WC run on SrHfO3 [R-3c], on the lattice of SrTiO3 finished: calculated smallest direct gap = 4.359 eV; vs experiment: SrHfO3 (Pnma): band gap 6.1 eV (film, spectroscopic ellipsometry)
HISS run on tetragonal LaBiO2Se [I4mm] finished: calculated band gap = 2.58 eV
DFT-PBEsol run on HfZrSiGeO8 [I-4m2] finished: elastic Debye temperature = 584.2 K
PET-OMat-S (machine-learned potential) run on Ca5Mg [P4/mmm] finished: lowest optical phonon at the zone centre (negative if imaginary) = 65.74 cm⁻¹
PET-OMat-S (machine-learned potential) run on trigonal Li2SrSe2 [P-3m1] finished: lowest optical phonon at the zone centre (negative if imaginary) = 98.08 cm⁻¹, mean lattice thermal conductivity at 300 K = 5.818 W/(m K), lattice thermal conductivity across the c axis at 300 K = 5.964 W/(m K), lattice thermal conductivity along the c axis at 300 K = 5.525 W/(m K), mean lattice thermal conductivity at 300 K with a single isotope of each element = 6.002 W/(m K)
RPA@r²SCAN run on cubic Ca2YAuO6 [Fm-3m] finished: formation energy = -2.08 eV/atom
DFT-PBEsol run on SrAgIn [Imm2] finished: formation energy = -0.41 eV/atom
DFT-r2SCAN run on triclinic Li2MgSiSe3S [P1] finished: lowest optical phonon at the zone centre (negative if imaginary) = 77.31 cm⁻¹, mean electronic relative permittivity = 4.332, long-wavelength refractive index (mean over directions) = 2.082
DFT-HSE06 run on rhombohedral Ga2B2As3Sb [R3m] finished: mean electron effective mass = 0.16 m_e
PBEsol+D3(BJ) run on tetragonal ordered Ga0.4Al0.6As [I-4m2] finished: volume = 22.7 Å³/atom
HSEsol run on hexagonal TiZnGa [P-6m2] finished: bulk modulus = 132 GPa
DFT-r2SCAN run on Cu2CdSiS4 [Pmn21] finished: static dielectric constant = 9.2
r²SCAN+D3(BJ) run on tetragonal Y8Si5C [I-4] finished: volume = 22.9 Å³/atom
DFT-r2SCAN run on orthorhombic InGa3PAs3 [Pmm2] (remark: without LO-TO splitting) finished: highest zone-center phonon frequency = 346 cm-1
DFT-r2SCAN run on Co4PdPt3 [I4/mmm] finished: volume = 13.3 Å³/atom
r²SCAN+rVV10 run on orthorhombic Ti3Mn [Immm], at 1.5 GPa finished: density of states within about 0.2 eV of the Fermi level = 0.715 states/eV per atom, mean Fermi velocity = 3.101 10⁵ m/s